{"formula": "NbPdSi", "sg": "Pnma", "xc": "r2SCAN", "density [g/cm³]": 8.36, "energy above competing phases [meV/atom]": -19, "cohesive energy [eV/atom]": 5.78, "states at Fermi level [per eV per atom]": 0.55}
{"formula": "Rb5Nb4VO15", "sg": "P1", "xc": "r²SCAN+rVV10", "formation energy [eV per atom]": -2.69}
{"formula": "Cs2LiInH6", "sg": "P-3m1", "xc": "r²SCANh", "theoretical band gap [eV]": 2.84}
{"formula": "MgHf3H8", "sg": "#221", "xc": "r2SCAN", "volume [Å³ per atom]": 8.6}
{"formula": "BaNiRuAs2", "sg": "I-4m2", "xc": "r2SCAN", "formation energy [eV per atom]": -0.74}
{"formula": "Ca2La2BeN4", "sg": "#139", "xc": "r2SCAN", "magnetic moment [μB per atom]": 0.00}
{"formula": "TlSmTe2", "sg": "#166", "xc": "PBEsol", "energy to lift an f electron into the empty bands, in the Hubbard-I limit [eV]": 6.6}
{"formula": "CeAl4", "sg": "#139", "xc": "r2SCAN", "density [g/cm³]": 4.00, "energy above competing phases [meV/atom]": 29, "cohesive energy [eV/atom]": 4.01, "states at Fermi level [per eV per atom]": 0.74, "lab value": "density 4.253 g/cm³ (tetragonal, X-ray density)"}
{"formula": "CrNi6As", "sg": "#225", "xc": "PBE", "formation energy [eV per atom]": -0.06}
{"formula": "indium(I) bromide (InBr)", "sg": "#63", "xc": "PBE", "volume [Å³ per atom]": 34.2, "lab value": "volume 32.67 Å³/atom (diffraction)"}
{"formula": "Li2TlLaO4", "sg": "#121", "xc": "a search for the first decomposition (r²SCAN), in part estimated by learned potentials", "remark": "the crystal is unstable", "energy to give off O2 [eV per molecule]": 0.65}
{"formula": "Lu2AgAuTe4", "sg": "#4", "xc": "r²SCAN+rVV10", "density [g/cm³]": 8.30, "energy above competing phases [meV/atom]": 53, "cohesive energy [eV/atom]": 4.22}
{"formula": "WReB", "sg": "#46", "xc": "r2SCAN", "shear modulus [GPa]": 182.5, "Young's modulus [GPa]": 471}
{"formula": "SrAg2Br4", "sg": "#12", "xc": "HSEsol", "theoretical least direct gap [eV]": 3.61, "density [g/cm³]": 4.75, "energy above competing phases [meV/atom]": 30}
{"formula": "KCrF4", "sg": "#127", "xc": "r²SCAN+U", "density [g/cm³]": 3.23, "energy above competing phases [meV/atom]": 19}
{"formula": "Ca3EuO4", "sg": "#221", "xc": "r2SCAN", "formation energy [eV per atom]": -3.13}